How well do first-principles methods describe Na5Co2S5 (I4mm)?

Volume: calculated: r2SCAN 20.66 Å³/atom | expt.: 21.71 Å³/atom (diffraction)